Simulation summary

Q: What does r²SCAN give for A15 Nb3Pt (Pm-3n) (+2% biaxial strain in the (001) plane)?
A: The average volume per atom is 18 Å³/atom.
As measured, unstrained Nb3Pt (Pm-3n) has a volume of 17.13 Å³/atom (diffraction).

Q: What does HSE give for filled skutterudite CeRu4P12?
A: The computed energy gap is 1.0 eV.
Experimentally, it has a band gap of 0.08 eV (filled skutterudite, NMR).

Q: What does GGA-PBE give for InGa3Al2N6 (indium gallium aluminum nitride) (Cm) (ε_biax = +0.5% in the (001) plane)?
A: The computed energy gap is 1.7 eV.

Task: estimate the LDA result for rutile MoO2 (P42/mnm).
Answer: total magnetic moment per atom 0.4 Bohr magnetons per atom